Simulation summary

Q: What does HSEsol give for C₂₈H₂₄N₂O₄S₄ (space group P-1, #2) (pressure: 1.5 GPa)?
A: The theoretical smallest direct gap is 1.781 eV.

Q: What does evGW0@r²SCAN give for Ba₃SnF₂ (space group Cmcm, #63) (pressure: 1 GPa)?
A: The theoretical smallest direct gap is 1.522 eV and the median energy of the optical transitions is 2.727 eV.

Task: estimate the HSE06+D3(BJ) result for LaMgGeI (space group R-3m).
Answer: theoretical smallest direct gap 1.518 eV

Task: estimate the mBJ result for BAl₄AsSb₄ (space group Imm2, #44).
Answer: theoretical smallest direct gap 0.386 eV

Q: What does LC-ωPBE give for C₂HCl₅ (space group Pnma, #62) (pressure: 0.5 GPa)?
A: The theoretical smallest direct gap is 12.35 eV.

Q: What does DSH give for C₁₈H₈N₄O₂ (space group C2/m, #12)?
A: The theoretical smallest direct gap is 3.697 eV.

Task: estimate the DFT (LDA) result for GeAs₄S₇ (space group P-3m1, #164).
Answer: theoretical smallest direct gap 0.644 eV

Task: estimate the PBE0 result for KAg₃CdC₆N₆ (space group P312, #149) (under biaxial strain of +1.5% in the (0001) plane).
Answer: theoretical smallest direct gap 4.386 eV

Q: What does r²SCAN0 give for C5H13N3O3 (space group P-1) (+1% biaxial strain in the (001) plane)?
A: The theoretical smallest direct gap is 6.824 eV.

Task: estimate the WC result for barium titanium oxide (space group P3m1, #156).
Answer: theoretical smallest direct gap 2.079 eV
Experiment gives BaTiO3 (P4mm) a smallest direct gap of 3.05 eV (298 K, optical absorption).

Task: estimate the DFT-HSE06 result for ordered Cs₀.₅Na₀.₅Br (space group P4/nmm, #129).
Answer: theoretical smallest direct gap 5.221 eV and hole mass (harmonic mean over directions) 1.262 m_e

Q: What does r²SCAN0 give for carbon dioxide (space group P4₂/mnm, #136) (pressure: 1.5 GPa)?
A: The theoretical smallest direct gap is 10.26 eV.

Q: What does HSE06+D3 give for hafnium triselenide (space group P2₁/m, #11) (-0.75% strain applied along the [010] axis)?
A: The theoretical smallest direct gap is 1.297 eV, the energy relative to the unstrained cell is 0.593 meV/atom and the uniaxial stress, positive in tension is -1.004 GPa.

Q: What does SCAN give for MgSnS₃ (space group C2/c, #15)?
A: The theoretical smallest direct gap is 1.478 eV.

Task: estimate the RS-DDH result for C₂₆H₁₀F₄S₄ (space group P2₁/c, #14).
Answer: theoretical smallest direct gap 3.537 eV

Q: What does HSE06+D3 give for C₃H₉ClSi (space group P2₁/m, #11) (under biaxial strain of +2% in the (100) plane)?
A: The theoretical smallest direct gap is 7.194 eV, the energy relative to the unstrained cell is 0.121 meV/atom and the mean in-plane stress, positive in tension is 0.295 GPa.

Task: estimate the SCAN result for lithium hexafluoroplumbate(IV) (space group P321, #150).
Answer: theoretical smallest direct gap 4.039 eV

Task: estimate the DFT-HSE06 result for Fr₃HCl₂ (space group P-3m1, #164).
Answer: theoretical smallest direct gap 3.970 eV, shear modulus (Hill average) 5.65 GPa, Young's modulus (Hill average) 14.39 GPa, elastic constant C11 16.86 GPa, elastic constant C12 6.43 GPa and elastic constant C13 8.05 GPa

Task: estimate the HSE06+D3 result for CB4Cl6O (space group R3m) (+4.5% shear strain between [0001] and [11-20]).
Answer: theoretical smallest direct gap 5.460 eV, energy relative to the unstrained cell 0.344 meV/atom and shear stress 0.107 GPa

Q: What does DFT-PBEsol give for Ba₂SnTiO₆ (space group P4/mmm, #123) (relaxed from a Pmm2 structure)?
A: The theoretical smallest direct gap is 2.934 eV.

Task: estimate the DFT-PBEsol result for Ba₄PBiS (space group I4mm, #107) (pressure: 1 GPa).
Answer: theoretical smallest direct gap 0.444 eV

Q: What does DFT-HSE06 give for tetragonal yttrium orthoniobate (space group I4₁/a, #88) (under biaxial strain of +2% in the (001) plane)?
A: The theoretical smallest direct gap is 5.513 eV and the median energy of the optical transitions is 9.712 eV.
As measured, unstrained YNbO4 (monoclinic fergusonite, C2/c) has a band gap of 4.56 eV (powder, 300 K, diffuse reflectance).

Q: What does DFT (LDA) give for LaCuCdAs2 (space group P3m1) (remark: doubtful: the gap is so narrow that the bands may be crossed or inverted)?
A: The theoretical smallest direct gap is 0.743 eV.

Q: What does TASK give for Sr2CaBi2 (space group Cmc21)?
A: The theoretical smallest direct gap is 1.597 eV.